HSE12s run on yttrium manganese ruthenium carbide (YMnRuC2) (I-4m2) (remark: doubtful: it relaxed to a cell whose proportions differ from the given one's by over 8%) finished: mean density of states in a window of roughly ±0.4 eV centred on EF = 0.249 states/eV per atom, spin polarization around the Fermi energy = 18.47 %, largest local spin magnetic moment μ_spin = 3.486 μB
PBEsol run on intermetallic Au3Ag3Ga (P6_3/m) finished: mean density of states in a window of roughly ±0.4 eV centred on EF = 0.283 states/eV per atom, Voigt–Reuss–Hill shear modulus = 25.13 GPa, E_Hill = 70.99 GPa, single-crystal elastic constant C11 = 173.6 GPa, single-crystal elastic constant C12 = 130.7 GPa, single-crystal elastic constant C13 = 103.4 GPa
MS-B86bl run on Zr2Nb2CN (P4mm), Hf substituting for Zr (next to 1 N), 25% Hf finished: mean density of states in a window of roughly ±0.4 eV centred on EF = 0.632 states/eV per atom
r²SCAN+D3(BJ) run on Hf2TaMoSi2 (Pmc21), Zr substituting for Ta, 1 in 4 finished: mean density of states in a window of roughly ±0.4 eV centred on EF = 0.328 states/eV per atom
PBEsol run on intermetallic V3Ir5 (Amm2), Rh_Ir (site 2 of 3), 1 in 20 finished: mean density of states in a window of roughly ±0.4 eV centred on EF = 0.850 states/eV per atom
r²SCAN+rVV10 run on cesium silver lead chloride (Cs2AgPbCl6) (I4/m), neutral Ag_Cl, 40-atom cell finished: mean density of states in a window of roughly ±0.4 eV centred on EF = 0.144 states/eV per atom
r²SCAN+rVV10+SOC run on intermetallic ScTiPd2 (P4/mmm), neutral Sc_Pd, 32-atom cell finished: mean density of states in a window of roughly ±0.4 eV centred on EF = 1.084 states/eV per atom
r2SCAN run on tantalum silicide (Ta2Si) (I4/mcm), Li_Ta, 1 in 16 finished: mean density of states in a window of roughly ±0.4 eV centred on EF = 0.511 states/eV per atom
HSE06 run on strontium gallium silicide (Sr4GaSi3) (Pmm2), Pb_Ga, 1 in 4 (remark: doubtful: the average over energy may be far from the value at the Fermi level itself, and can even change the other way) finished: mean density of states in a window of roughly ±0.4 eV centred on EF = 0.245 states/eV per atom
r2SCAN run on hafnium rhodium arsenide (HfRhAs) (Pnma) (remark: doubtful) finished: mean density of states in a window of roughly ±0.4 eV centred on EF = 0.209 states/eV per atom
HISS run on As3B5InP3 (Cm), Si_As (next to 3 B and 1 In), 1 in 9 finished: mean density of states in a window of roughly ±0.4 eV centred on EF = 0.025 states/eV per atom
SOGGA run on Ta2NbMo2S10 (P1), N substituting for S (site 5 of 10), 1 in 20 finished: mean density of states in a window of roughly ±0.4 eV centred on EF = 0.356 states/eV per atom
r²SCAN+SOC run on intermetallic PdAuAg6 (P-6m2) finished: mean density of states in a window of roughly ±0.4 eV centred on EF = 0.251 states/eV per atom
r2SCAN run on intermetallic LaNiAuSn2 (Cmme), Bi_Sn (5-fold site), 1 in 12 finished: mean density of states in a window of roughly ±0.4 eV centred on EF = 0.393 states/eV per atom
PBEsol run on scandium antimonide (ScSb) (P6_3/mmc), neutral V_Sb (site 1 of 2), 32-atom cell finished: mean density of states in a window of roughly ±0.4 eV centred on EF = 0.399 states/eV per atom
HSE06 run on intermetallic MgCu3Zn9 (P-1) finished: mean density of states in a window of roughly ±0.4 eV centred on EF = 0.237 states/eV per atom
LDA run on beta-SiZr (Cmcm) finished: mean density of states in a window of roughly ±0.4 eV centred on EF = 0.347 states/eV per atom
r²SCAN+SOC run on Nb4InGaC2 (P-6m2) finished: mean density of states in a window of roughly ±0.4 eV centred on EF = 0.402 states/eV per atom
TM run on CaLa3Pt8 (R3m), neutral Pt vacancy (site 2 of 4), 48-atom cell finished: mean density of states in a window of roughly ±0.4 eV centred on EF = 0.540 states/eV per atom
PBEsol run on BaGaO8P2 (C2/m) finished: mean density of states in a window of roughly ±0.4 eV centred on EF = 0.681 states/eV per atom
optB88-vdW run on cobalt aluminum boride (Co20Al3B6) (Fm-3m) finished: mean density of states in a window of roughly ±0.4 eV centred on EF = 1.102 states/eV per atom, spin polarization around the Fermi energy = -40.05 %, largest local spin magnetic moment μ_spin = 1.102 μB; vs expt.: ordered moment 0.6 μB (for Co, thermomagnetic measurement)
r2SCAN run on cubic F3Ti, O_F, 1 in 24 finished: mean density of states in a window of roughly ±0.4 eV centred on EF = 0.382 states/eV per atom, spin polarization around the Fermi energy = 99.64 %, net μ_spin per cell = 7 μB, largest local spin magnetic moment μ_spin = 0.813 μB
N12 run on Fe2SiGe (P21) finished: mean density of states in a window of roughly ±0.4 eV centred on EF = 0.946 states/eV per atom, spin polarization around the Fermi energy = -25.69 %, largest local spin magnetic moment μ_spin = 0.939 μB
r²SCAN+D3(BJ) run on Nb2S5SeW (Cm), neutral V_W, 36-atom cell finished: mean density of states in a window of roughly ±0.4 eV centred on EF = 0.533 states/eV per atom